First-principles data

* FeCo (space group Pm$\bar{3}$m), -1% uniaxial strain parallel to [111]: PET-OMat-S (machine-learned potential) strain energy per atom 1.104 meV atom⁻¹, σ$_{uniaxial}$ (tensile > 0) -3.126 GPa
* NbBiLi$_2$O$_6$ (space group R3): CHGNet 0.3.0 (machine-learned potential) B$_0$ 95 GPa
* Ruddlesden-Popper Sr2TiO4 (space group I4/mmm), at 8 GPa: r2SCAN meta-GGA lattice parameter a 3.828 Å, c 12.40 Å, mass density 5.245 g/cc, mean distance to the closest neighbouring atom 2.075 Å, shortest O–neighbor distance in the first coordination shell 1.914 Å, first-shell O bond distance (max.) 1.977 Å; vs measured: Sr2TiO4 (I4/mmm) at ambient pressure: a = 3.884, c = 12.589 Å (295 K, powder XRD), density = 4.7 g/cm³
* Co2FeAl (space group Fm-3m): DFT (PBEsol) mean carrier speed at the Fermi energy 5.891 10⁵ m/s, maximum atom-resolved spin moment 2.683 μB, direction-averaged Drude plasma frequency 5.319 eV, (ρλ)_avg over directions 12.29 10⁻¹⁶ Ω m²; vs measured: CoFe0.5Al0.5 (Pm-3m): ordered moment = 2.68 μB (film, 10 nm, for Fe, 300 K, XMCD sum rules)
* MoAsF (space group R3m): r2SCAN meta-GGA conduction-band effective mass 0.83 m_0
* calcite-type nickel carbonate: TASK magnetic moment 0.00 μB per atom
* barium indium niobate (Ba$_2$InNbO$_6$) (space group P4/mmm), (001) plane strained biaxially by +3%: r2SCAN meta-GGA (remark: doubtful) conduction-band effective mass 0.50 m_0
* rubidium hexafluoroplatinate(IV) (Rb$_2$PtF$_6$) (space group P$\bar{3}$m1), constrained to the K$_2$PtF$_6$ lattice: HSE06 hybrid DFT theoretical minimum direct band gap 4.794 eV
* ZnPbS$_2$ (space group R$\bar{3}$m): DFT (PBE) B$_0$ 67 GPa
* Al$_3$Ga$_3$N$_5$Sb (space group P3m1): HSE06 hybrid DFT theoretical energy gap 0.00 eV
* NbAlPb$_2$O$_6$ (space group P4/mmm), +1% uniaxial strain parallel to [110]: PET-MAD-S 1.6 (machine-learned potential) mean atomic volume 12.3 Å3/atom
* ordered W$_{0.5}$Mo$_{0.5}$O$_3$ (space group Amm2): DFT (PBEsol) lattice parameter a 7.392 Å, b 5.487 Å, c 5.517 Å, mass density 5.577 g/cc, mean distance to the closest neighbouring atom 1.789 Å
* Al (space group Fm-3m): DFT (PBE) lattice parameter a 4.038 Å, mass density 2.722 g/cc, mean distance to the closest neighbouring atom 2.855 Å, shortest Al–neighbor distance in the first coordination shell 2.855 Å, first-shell Al bond distance (max.) 2.855 Å; vs measured: a = 4.04 Å (fcc, 298 K), density = 2.71 g/cm³ (rolled)
* CoCuAl (space group P3m1): PET-OMat-S (machine-learned potential) Hill shear modulus 52.68 GPa, VRH-averaged elastic modulus E 139.5 GPa, single-crystal elastic constant C11 209.3 GPa, single-crystal elastic constant C12 99.06 GPa, single-crystal elastic constant C13 78.69 GPa, single-crystal elastic constant C33 261.1 GPa
* MnP-type nickel monosilicide (space group Pnma): DFT (PBEsol) mean atomic volume 11.8 Å3/atom; vs measured: volume = 12.09 Å³/atom (diffraction)
* germanium phosphide (GeP), two-dimensional structure, biaxially strained in plane by +1.5%: PET-OMAD-S (machine-learned potential) (remark: without LO-TO splitting) top zone-centre optical mode 366 cm^-1
* indium oxide (In$_2$O$_3$) (space group P3$_1$21), (11$\bar{2}$0) plane strained biaxially by +0.5%: r2SCAN+rVV10 theoretical minimum direct band gap 0.883 eV; vs measured: unstrained In2O3 (bixbyite, Ia-3): band gap = 2.9 eV (direct)
* lithium metatitanate (Li$_2$TiO$_3$) (space group C2/c): PET-MAD-S 1.6 (machine-learned potential) mean atomic volume 8.6 Å3/atom
* CuRb$_4$PBr$_3$ (space group P$\bar{6}$m2): PET-OMat-S (machine-learned potential) mean atomic volume 42.1 Å3/atom
* ordered Ge$_{1.5}$Si$_{1.5}$N$_4$ (space group P$\bar{6}$), (0001) plane strained biaxially by +1.5%: PBE0@PBE theoretical minimum direct band gap 5.145 eV
* ordered Ti$_{0.5}$Zr$_{0.5}$ (space group Pmmn): PET-MAD-S 1.6 (machine-learned potential) heat of formation 0.08 eV atom⁻¹
* ordered In$_{0.625}$Ga$_{0.375}$Se$_{0.75}$S$_{0.25}$ (space group P3m1), -1.6% uniaxial strain parallel to [0001]: PET-MAD-S 1.6+D3(BJ) (machine-learned potential) strain energy per atom 0.939 meV atom⁻¹, σ$_{uniaxial}$ (tensile > 0) -0.727 GPa
* TaSbO$_5$ (space group Cmcm): HSE06 hybrid DFT theoretical energy gap 2.69 eV
* GaIn$_2$Sb$_3$ (space group P3m1): HSE06 hybrid DFT theoretical energy gap 0.00 eV
* TlScSe$_2$ (space group R$\bar{3}$m), -1.2% uniaxial strain parallel to [0001]: DFT (PBE) strain energy per atom 0.801 meV atom⁻¹, σ$_{uniaxial}$ (tensile > 0) -0.798 GPa
* V4Ni4GaSi3 (space group P-43m): DFT (PBE) heat of formation -0.30 eV atom⁻¹
* delta-molybdenum mononitride (space group P6$_3$mc), -1% uniaxial strain parallel to [0001]: MACE-MPA-0 (machine-learned potential) mean atomic volume 9.9 Å3/atom; vs measured: unstrained MoN (P63mc): volume = 10.01 Å³/atom (diffraction)
* Pt$_3$Ir$_3$Hf$_2$B$_2$ (space group P4mm): DFT (PBE) mean atomic volume 15.0 Å3/atom
* ordered WS$_{1.25}$Se$_{0.75}$ (space group Pm): GFN1-xTB (tight binding) theoretical energy gap 1.53 eV
* wurtzite aluminum antimonide (space group P6$_3$mc), (11$\bar{2}$0) plane strained biaxially by +0.5%: PET-OMat-S (machine-learned potential) mean atomic volume 30.4 Å3/atom; vs measured: unstrained AlSb (F-43m): volume = 28.86 Å³/atom (diffraction)
* NiPd (space group P$\bar{6}$m2): DFT-LDA magnetic moment 0.51 μB per atom
* NiPtCo (space group P3m1): SevenNet-0 (machine-learned potential) B$_0$ 246 GPa